{"compound": "tetragonal CeCdCuO4", "space_group": "I4mm, no. 107", "method": "PBEsol", "ΔE_f [eV atom⁻¹]": -1.9}
{"compound": "hcp Y", "space_group": "P63/mmc", "method": "LDA", "volume per atom [A^3/atom]": 30, "expt.": "volume 33.18 Å³/atom (diffraction)"}